| compound | symmetry | system | method | remark | result | measured |
|---|---|---|---|---|---|---|
| ordered AlP0.5Sb0.5 | R3m | under biaxial strain of -1% in the (10-10) plane | PET-OMAD-S (machine-learned potential) | - | volume 24.2 Å³/atom | - |
| MgB2TiO6 | R-3 | - | LDA | - | formation energy -3.01 eV/atom | - |
| hexagonal lanthanum oxide | - | under biaxial strain of -0.5% in the (0001) plane | HSE06 | - | calculated band gap 5.32 eV | unstrained La2O3 (P-3m1): band gap = 5.4 eV (single crystal, optical absorption edge) |
| Hf3V5N8 | Pmm2 | - | PET-OMat-S (machine-learned potential) | without LO-TO splitting | highest zone-center phonon frequency 687 cm-1 | - |
| PbFeF4 | I4/mcm | - | r2SCAN | - | net magnetic moment 0.67 μB/atom | - |
| ZrRuB | P-62m | - | PBE | doubtful: it includes the strain energy of another functional's geometry | formation energy -0.69 eV/atom | - |
| tetragonal cesium superoxide | I4/mmm | under biaxial strain of +2% in the (001) plane | SevenNet-l3i5 (machine-learned potential) | - | lowest optical phonon at the zone centre (negative if imaginary) 78.55 cm⁻¹ | - |
| ZrTaTi2Si4 | Pmmm | under biaxial strain of -2.4% in the (100) plane | PBEsol | - | volume 15.0 Å³/atom | - |
| tetragonal Ba2CoSi2O7 | - | +4.5% [110]/[001] shear strain | PBE | - | largest spin moment on one atom 2.697 μB | - |
| Pb3SnTi2O9 | P4/mmm | - | PBEsol | - | mean electron effective mass 0.68 m_e | - |
| ordered AlSb0.25As0.75 | P-43m | under biaxial strain of -0.75% in the (001) plane | PBEsol | - | volume 24.3 Å³/atom | - |
| NaInSe2 | R-3m | +2.4% strain along the [1-100] axis, no transverse cell relaxation | PET-OMat-S+D3(BJ) (machine-learned potential) | without LO-TO splitting | highest zone-center phonon frequency 199 cm-1 | - |
| Fe2RuPb | Fm-3m | - | SevenNet-l3i5 (machine-learned potential) | without LO-TO splitting | highest zone-center phonon frequency 176 cm-1 | - |
| AgAuV2O4 | Ama2 | - | PBE+U | - | net magnetic moment 0.00 μB/atom | - |
| TaWGe | P3m1 | - | PET-OMAD-S (machine-learned potential) | - | lowest optical phonon at the zone centre (negative if imaginary) 58.37 cm⁻¹ | - |
| Pb2HfSnO6 | P4/mmm | - | r2SCAN | doubtful | hole mass (harmonic mean over directions) 1.756 m_e | - |
| Zn2SSe | R3m | - | PBEsol+U | - | mean electron effective mass 0.15 m_e | - |
| indium phosphide | R-3m | - | PBE | - | formation energy -0.13 eV/atom | InP (F-43m): formation enthalpy = -88.7 kJ/mol (298 K) |
| Pb2ZrSnO6 | R3m | - | PBE | - | formation energy -1.90 eV/atom | - |
| FeSi-type RuGe | - | -1% uniaxial strain parallel to [110] | PBEsol | - | density 10.28 g/cm³; mean distance to the nearest neighbour 2.447 Å; shortest distance from Ge to its first shell of neighbours 2.442 Å; longest distance from Ge to its first shell of neighbours 3.014 Å; mean transverse strain 0.308 % | - |
| MnIr2Au | Pmm2 | keeping the MnCo2Au lattice | LDA | - | net magnetic moment 0.81 μB/atom | - |
| hcp silver | - | - | PBE | - | density of states within about 0.2 eV of the Fermi level 0.283 states/eV per atom; mean Fermi velocity 13.52 10⁵ m/s; Drude plasma energy (mean over directions) 8.932 eV; Drude plasma energy (in the basal plane) 8.959 eV; Drude plasma energy (along c) 8.876 eV; resistivity times mean free path, ρλ (mean over directions) 8.623 10⁻¹⁶ Ω m² | Ag (Fm-3m): plasma energy = 9.1 eV (300 K, infrared Drude fit), plasma energy = 8.88 eV (Drude fit to reflectance), plasma energy = 9.1 eV (Drude model parameter) |
| europium iron arsenide | I4/mmm | - | r2SCAN | - | largest spin moment on one atom 6.462 μB | ordered moment = 6.8 μB (for Eu, in the orthorhombic phase that it takes on cooling) |
| InGaAl2N4 | P-6m2 | at 2 GPa | PBEsol | - | hole mass (harmonic mean over directions) 0.589 m_e | - |
| cubic aluminum fluoride | - | under biaxial strain of +2% in the (001) plane | WC | - | mean electron effective mass 0.58 m_e | - |
| thallium bromide | - | isolated sheet, in-plane ε_xx = ε_yy = +1.6% | LDA | - | lowest optical phonon at the zone centre (negative if imaginary) 22.43 cm⁻¹ | - |
| calcium fluoride | Pnnm | - | PBEsol | - | density 2.756 g/cm³; mean distance to the nearest neighbour 2.242 Å; lattice constant a 5.154 Å; lattice constant b 5.156 Å; lattice constant c 3.540 Å; mean distance from the F site to its 3 nearest neighbours 2.253 Å | CaF2 (CaF2 type, Fm-3m): density = 3.18 g/cm³ |
| TiCr3O6 | R3 | - | LDA | doubtful: it includes the strain energy of another functional's geometry | formation energy -2.48 eV/atom | - |
| YCoF6 | P4_2/mcm | - | PBE+U | - | largest spin moment on one atom 3.290 μB | - |
| germanium diselenide | - | isolated sheet, in-plane ε_xx = ε_yy = +3.2% | r2SCAN | without LO-TO splitting | highest zone-center phonon frequency 295 cm-1 | - |
| Ag2CoMnO4 | I-4m2 | - | PBE+U | - | density of states within about 0.2 eV of the Fermi level 0.475 states/eV per atom; spin polarisation near the Fermi level -38.37 %; largest spin moment on one atom 4.029 μB | - |
| ordered GaTe0.5Se0.5 | R3m | under biaxial strain of -2.4% in the (0001) plane | r2SCAN | - | calculated smallest direct gap 1.407 eV | GaTe0.5Se0.5 (alloy, monoclinic, C2/m): band gap = 1.8 eV (nanostructure, photoluminescence) |